First-principles data

| Crystal | Symmetry | Case | experimental value | Theory | Remark | Result |
|---|---|---|---|---|---|---|
| hexagonal LaTeF | P-6m2, No. 187 | - | - | r²SCAN | - | elastic-constant Debye temperature T_D 280.7 K |
| Ca4BaTe5 | I4/mmm | - | - | SCAN+rVV10 | - | computed minimum direct band gap 1.826 eV |
| epsilon-Fe3N | - | - | ordered moment = 2 μB (powder, for Fe, SQUID magnetometry) | PBEsol | - | density of electronic states g(E) within roughly 0.2 eV on either side of the Fermi level 0.867 states/eV per atom; spin polarization P close to the Fermi level -32.64 %; highest spin magnetic moment among all atomic sites 1.873 μ_B |
| WC-type ZrTe | - | - | volume = 23.68 Å³/atom (diffraction) | mBEEF | - | volume 23.6 Å³ per atom |
| tetragonal Ti2CuSn | P4/mmm, No. 123 | - | - | LDA | - | density of electronic states g(E) within roughly 0.2 eV on either side of the Fermi level 1.014 states/eV per atom; average band velocity magnitude at E_F 2.946 10⁵ m/s |
| triclinic Sc3CuO6 | P-1, No. 2 | (010) plane strained biaxially by +3% | - | r²SCAN | doubtful | ε(0) 20.9 |
| tetragonal RbKCa2As2 | P4mm, No. 99 | - | - | r²SCAN | - | lowest ω_opt(Γ) (< 0 if imaginary) 47.26 1/cm; directionally averaged lattice thermal conductivity κ_L at 300 K 1.284 W/m·K; in-plane (⊥ c) lattice thermal conductivity at 300 K 1.576 W/m·K; phonon thermal conductivity along the c-axis at 300 K 0.699 W/m·K; orientation-averaged phonon thermal conductivity at 300 K for isotopically pure material 1.298 W/m·K |
| BaMg2Au2 | I4/mmm | - | - | PET-OMat-S (machine-learned potential) | - | lowest ω_opt(Γ) (< 0 if imaginary) 63.19 1/cm |
| Ba2SrMgZn2Se6 | C2/m | - | - | HSE06 | doubtful: it includes the strain energy of another functional's geometry | formation energy -1.64 eV/atom |
| cubic Au3Cu | Pm-3m, No. 221 | (110) plane strained biaxially by -2% | - | HSE06 | - | lowest ω_opt(Γ) (< 0 if imaginary) 79.04 1/cm |
| MgCd2Zn2Se5 | Imm2 | - | - | PET-OMat-S (machine-learned potential) | without LO-TO splitting | highest optical phonon frequency at Γ 305 1/cm |
| orthorhombic HfGaZn | Imma, No. 74 | with the lattice vectors of HfGaAl | - | SG4 | - | density of electronic states g(E) within roughly 0.2 eV on either side of the Fermi level 0.564 states/eV per atom |